Computed values

1. CrCs2I4Br [P4/mmm, no. 123]: r²SCAN+U volume 45.4 A^3/atom
2. Pd2Ir3Th3 [Cmcm, no. 63]: PET-MAD, harmonic (on a structure that the potential relaxed and DFT didn't) lowest Γ-point optical phonon frequency from a machine-learned potential (negative if imaginary) 20 cm⁻¹, ω_max(Γ) (MLIP, no LO-TO splitting) 164 cm⁻¹, MLIP-predicted frequency of the softest cell-doubling mode (negative for an unstable mode) 8 cm⁻¹, frequency of the most unstable phonon mode with a machine-learned interatomic potential (negative, or 0 if all modes are stable) 0 cm⁻¹, maximum phonon frequency (machine-learning potential) 184 cm⁻¹, first moment of the normalised phonon DOS from a machine-learned potential 100 cm⁻¹
3. ordered Ba0.5Sr0.5CeO3 [Pmn21, no. 31]: r²SCAN heat of formation -3.42 eV/atom
4. ZnReSc [P3m1, no. 156]: r²SCAN total magnetic moment per atom 0.00 Bohr magnetons per atom
5. SiOCl2 [P-1, no. 2]: r²SCAN+D4 calculated smallest direct gap 6.40 eV
6. TlRbCl4 [I41/a, no. 88]: PBE heat of formation -1.20 eV/atom
7. Ga8Pt3U3 [Immm, no. 71]: r²SCAN volume 18.6 A^3/atom
8. Al4O3(BO3)2 [P-3c1]: r²SCAN ion-clamped dielectric constant (r²SCAN) 2.80
9. Sn2BiSe2I3 [Cmc21, no. 36]: HSE06 with spin-orbit coupling calculated band-gap energy 1.20 eV
10. ZnZrB2O6 [R-3, no. 148]: PBE calculated smallest direct gap 4.05 eV
11. Ni2LuH6 [Fm-3m, no. 225]: r²SCAN ρ 6.90 g/cm^3, cohesive energy of the solid 3.44 eV/atom, Fermi-level density of states 0.154 per eV per atom
12. Li2CO3 [Cmc21]: DD-r²SCANH calculated band-gap energy 10.35 eV; vs expt.: Li2CO3 (C2/c): optical gap 7.5 eV (roughly, between 7.1 and 7.6 eV by the onset's assumed shape, at 295 K, by reflection electron energy loss spectroscopy)